With DFT-r2SCAN, we obtain for Na2IrO3 (sodium iridium oxide) (C2/m, no. 12) (remark: the magnetic order is undecided) a highest magnetic moment on any atom of 0.45 Bohr magnetons, a saturation magnetization of 0.00 T, an abs((N_↑ − N_↓)/(N_↑ + N_↓)) at E_F of 0.0 % and a lowest energy among non-FM spin configurations, referenced to FM of -1 meV per magnetic atom. When it is measured, the ordered moment is 0.22 μB (single crystal, for Ir, single-crystal neutron diffraction).
With DFT-r2SCAN, we obtain for HfMoSi (P-62m) a highest magnetic moment on any atom of 0.39 Bohr magnetons, a saturation magnetization of 0.14 T, an abs((N_↑ − N_↓)/(N_↑ + N_↓)) at E_F of 29 % and a lowest energy among non-FM spin configurations, referenced to FM of 7 meV per magnetic atom.